Computed values

a Pourbaix diagram (r2SCAN+U, with tabulated energies of ions and oxides) predicts that Ag2Ni2TiO5 in Pm (pH: 7) has a Gibbs free energy relative to the stable Pourbaix phases at 1.23 V and pH 7 of 0.13 eV per atom, a fraction of non-O, non-H atoms dissolved or released as gas at pH 7 and 1.23 V of 80 % and a volume of O-bearing solid corrosion products normalized to the volume of material consumed (pH 7, 1.23 V) of 0.3. a Pourbaix diagram (r2SCAN+U, with tabulated energies of ions and oxides) gives NaFe5O8 in R3m (pH: 7) a Gibbs free energy relative to the stable Pourbaix phases at 1.23 V and pH 7 of 0.11 eV per atom, a fraction of non-O, non-H atoms dissolved or released as gas at pH 7 and 1.23 V of 17 % and a volume of O-bearing solid corrosion products normalized to the volume of material consumed (pH 7, 1.23 V) of 0.8. a Pourbaix diagram (r2SCAN+rVV10, with tabulated energies of ions and oxides) gives ilmenite NaBiO3 in R-3 (pH: 7) a Gibbs free energy relative to the stable Pourbaix phases at 1.23 V and pH 7 of 0.20 eV per atom, a fraction of non-O, non-H atoms dissolved or released as gas at pH 7 and 1.23 V of 50 % and a volume of O-bearing solid corrosion products normalized to the volume of material consumed (pH 7, 1.23 V) of 0.6.